When Sc2Si (Cmcm, no. 63) is calculated with DFT (LDA) (remark: doubtful: it includes the strain energy of another functional's geometry), the formation energy is -0.6 eV per atom.
When pyrite-type SiO2 (Pa-3) (at 6 GPa) is calculated with vdW-DF3-opt1 (remark: without LO-TO splitting), the highest zone-center phonon frequency is 821 cm⁻¹. Measurements on SiO2 (P42/mnm) at ambient pressure find a highest zone-centre phonon of 966.2 cm⁻¹ (Raman).
We ran HISS on HfPd2Si (P6_3/mmc, no. 194) (on the lattice of HfPd2Al) and found that its calculated band gap is 0.0 eV.
We ran MACE-MPA-0 (machine-learned potential) on K2TaRuO6 (Fm-3m, no. 225) (remark: without LO-TO splitting) and found that its highest zone-center phonon frequency is 810 cm⁻¹.
When MgGdPtGe2 (I-4m2, no. 119) is calculated with hybrid DFT (HSE06), the lowest optical phonon at the zone centre (negative if imaginary) is 74.98 cm⁻¹.
When HfTiSe4 (P2/m, no. 10) is calculated with HSE06+D3(BJ), the calculated band gap is 0.2 eV.
When Sr2RuBO6 (Fm-3m, no. 225) is calculated with DFT (PBEsol) (remark: not the ground state; doubtful), the lowest optical phonon at the zone centre (negative if imaginary) is -558.1 cm⁻¹.
When Ti2IrNiCu2Al2 (P-4m2) is calculated with DFT (PBEsol), the formation energy is -0.6 eV per atom.
We ran r2SCAN+D3(BJ) on ScSbSe3 (P21/m) and found that its formation energy is -1.1 eV per atom.
We ran r2SCAN+SOC on CsNa2SbSeS3 (Cm, no. 8) and found that its formation energy is -1.0 eV per atom.
We ran DFT (LDA) on SrTe2 (I4/mcm, no. 140) and found that its volume is 32 Å³ per atom.
When Sn2TiO4 (P-3m1, no. 164) is calculated with DFT (PBEsol), the bulk modulus is 78 GPa.
We ran B1WC on LiAuH2 (R-3m, no. 166) (-3% uniaxial strain along [0001]) and found that its calculated band gap is 1.1 eV.
When PdNi2Al (P4/mmm, no. 123) (-1% uniaxial strain along [001]) is calculated with WC, the density of states within about 0.2 eV of the Fermi level is 1.010 states/eV per atom, the mean Fermi velocity is 2.451 10⁵ m/s, the spin polarisation near the Fermi level is -22.96 % and the largest spin moment on one atom is 0.211 μB.
When Ag3As11 (Cm, no. 8) is calculated with DSH, the calculated band gap is 0.9 eV.
We ran rigid-ion Morse (force field) on ZnGeO3 (C2/m) and found that its volume is 11 Å³ per atom.
When Au2CrO2 (P-3m1, no. 164) (-0.5% biaxial strain in the (0001) plane) is calculated with hybrid DFT (HSE06) (remark: doubtful: the k-mesh, or the interpolation on it, may be too coarse), the net magnetic moment is 0.6 μB per atom.
We ran DFT (PBEsol) on AgMgCuSe2 (P2/c) and found that its hole mass (harmonic mean over directions) is 0.484 m_e.
When Ru2PdPtO8 (Immm, no. 71) is calculated with HISS (remark: doubtful), the calculated band gap is 0.5 eV.
We ran WC on TiMo2Ru3 (P4/mmm) (on the lattice of TiTa2Ru3) and found that its density of states within about 0.2 eV of the Fermi level is 1.198 states/eV per atom.
When YScZnAg (P4mm) is calculated with WC, the density of states within about 0.2 eV of the Fermi level is 0.970 states/eV per atom and the mean Fermi velocity is 2.529 10⁵ m/s.
We ran PET-OMAD-S (machine-learned potential) on Zr5Zn (P-62m, no. 189) and found that its formation energy is 0.0 eV per atom.
We ran DFT (r2SCAN) on L10 CoPt (P4/mmm, no. 123) and found that its density is 15.79 g/cm³, its mean distance to the nearest neighbour is 2.658 Å, its lattice constant a is 2.675 Å, its lattice constant c is 3.734 Å and its mean distance from the Co site to its 12 nearest neighbours is 2.664 Å. In the lab, it shows a = 2.691, c = 3.684 Å (diffraction). In the lab, CoPt (phase not stated) shows a density of 15.7 g/cm³ (X-ray density).
When LiPd2Au9 (P-3m1, no. 164) is calculated with r2SCAN+rVV10, the density of states within about 0.4 eV of the Fermi level is 0.307 states/eV per atom.
We ran DFT (r2SCAN) on La2Ni4ZnGe3 (P-4m2, no. 115) and found that its formation energy is -0.6 eV per atom.
When Cd2Al (Cmmm) is calculated with PET-OMAD-S (machine-learned potential) (remark: without LO-TO splitting), the highest zone-center phonon frequency is 184 cm⁻¹.
We ran DFT (r2SCAN) on VIr2Rh (P4/mmm, no. 123) and found that its lattice constant a is 3.808 Å, its lattice constant c is 3.774 Å, its density is 16.33 g/cm³, its mean distance to the nearest neighbour is 2.681 Å, its shortest distance from V to its first shell of neighbours is 2.681 Å and its longest distance from V to its first shell of neighbours is 2.693 Å.
We ran DFT (r2SCAN) on PtAu5 (C2/m, no. 12) and found that its lowest optical phonon at the zone centre (negative if imaginary) is 57.86 cm⁻¹.
We ran DFT (r2SCAN) on Si2GeSn (Cm) (-1.5% uniaxial strain along [010], other dimensions held) (remark: without LO-TO splitting) and found that its highest zone-center phonon frequency is 443 cm⁻¹.
We ran GAM on Sc2In2AlN5 (C2/m, no. 12) (remark: doubtful: it includes the strain energy of another functional's geometry) and found that its formation energy is -0.2 eV per atom.
We ran DFT (r2SCAN) on ScAlN2 (P3m1) (-1% biaxial strain in the (11-20) plane) and found that its energy relative to the unstrained cell is 1.998 meV/atom and its mean in-plane stress, positive in tension is -2.539 GPa.
When beta-CuCNS (P6_3mc, no. 186) (+0.5% biaxial strain in the (10-10) plane) is calculated with DFT (PBEsol), the lowest optical phonon at the zone centre (negative if imaginary) is 31.92 cm⁻¹, the mean electronic relative permittivity is 5.029 and the long-wavelength refractive index (mean over directions) is 2.243.